First-principles data

At the DFT (PBEsol) level, a (100) slab of tetragonal NiAu4 intermetallic [I4/m, tetragonal] (9.5 Å thick film) shows a calculated Eg of 0.0 eV. At the r2SCAN+SOC level, hexagonal C2 P1 Se1 Ti4(11-20) [P-6m2, hexagonal] (8.0 Å thick film) shows a calculated Eg of 0.0 eV. At the PBEsol+DMFT level, a (100) slab of tetragonal CrMnAl intermetallic [I4mm, tetragonal] (7.1 Å thick film) shows a calculated Eg of 0.0 eV. According to HISS, tetragonal lanthanum gold silver germanide LaAuAgGe2(100) [I-4m2, tetragonal] (4.4 Å thick film) has a calculated Eg of 0.0 eV. According to DFT (PBEsol), a (001) slab of monoclinic Sc4FeBi intermetallic [C2/c, monoclinic] (5.2 Å thick film) has a calculated Eg of 0.0 eV. At the HSE06@PBE level, orthorhombic O4 Si1 Sn1(010) [Cmmm, orthorhombic] (9.7 Å thick film) shows a calculated Eg of 3.2 eV. At the SG4 level, a (010)-oriented slab of magnesium cadmium sulfide Mg5CdS6 (t_film ≈ 11 Å, surface ∥ parent {110}_cubic, outermost S → Se) shows a calculated Eg of 1.0 eV. According to DFT (PBEsol), a (001) slab of tetragonal PtCu8 intermetallic [I4/mmm, tetragonal] (5.4 Å thick film) has a calculated Eg of 0.0 eV. According to DFT (r2SCAN), tetragonal CoCu5Al intermetallic [I4mm, tetragonal] has a calculated Eg of 0.0 eV. According to HISS, orthorhombic hafnium arsenide HfAs(001) [Cmcm, orthorhombic] (4.4 Å thick film) (remark: doubtful) has a calculated Eg of 0.4 eV. At the HSE12 level, YWN3 [Ama2] shows a calculated Eg of 2.9 eV. According to B3PW91, SnGeSe2S2 [P1] has a calculated Eg of 2.8 eV. At the TASK level, rhombohedral Ga5 P2 Sb3(11-20) [R3m, rhombohedral] (6.2 Å thick film) shows a calculated Eg of 0.8 eV. Experimentally, GaP0.40Sb0.60 (alloy, zinc blende, F-43m) has a band gap of 1.04 eV (film, 300 K, spectroscopic ellipsometry). At the DFT-LDA level, orthorhombic ZrNiBi intermetallic [Pmma, orthorhombic] shows a calculated Eg of 0.0 eV. At the DFT-LDA level, triclinic H1 K1 Se3(100) [P-1, triclinic] (6.3 Å thick film) shows a calculated Eg of 0.9 eV. According to hybrid DFT (HSE06), trigonal B1 Hf4 In2 N1(10-10) [P-3m1, trigonal] (11.5 Å thick film) has a calculated Eg of 0.0 eV. According to rMGGAC, tetragonal VSn intermetallic [I4/mmm, tetragonal] has a calculated Eg of 0.0 eV. According to hybrid DFT (HSE06), a (001) slab of cubic VAl12 intermetallic [Im-3, cubic] (7.5 Å thick film) has a calculated Eg of 0.0 eV. According to TASK, BaCaCdAs2 [Cmc21] has a calculated Eg of 1.8 eV. According to HSE03, rhombohedral Cd1 In1 P1 S1(11-20) [R3m, rhombohedral] (4.1 Å thick film) has a calculated Eg of 2.7 eV. At the HSE12s level, BaH4O2Br2 [C2/c] shows a calculated Eg of 5.8 eV. According to hybrid DFT (HSE06), Ba2Se3 [P-1] has a calculated Eg of 2.1 eV. At the hybrid DFT (HSE06) level, the (110) surface of Bi3Te2Se2 [C2/m] (8.3 Å film) shows a calculated Eg of 0.3 eV. At the r2SCAN+D3(BJ) level, a two-dimensional structure of monoclinic Hf2 Se7 Te1 Ti2 [Pm, monoclinic] (2-layer slab) shows a calculated Eg of 0.0 eV.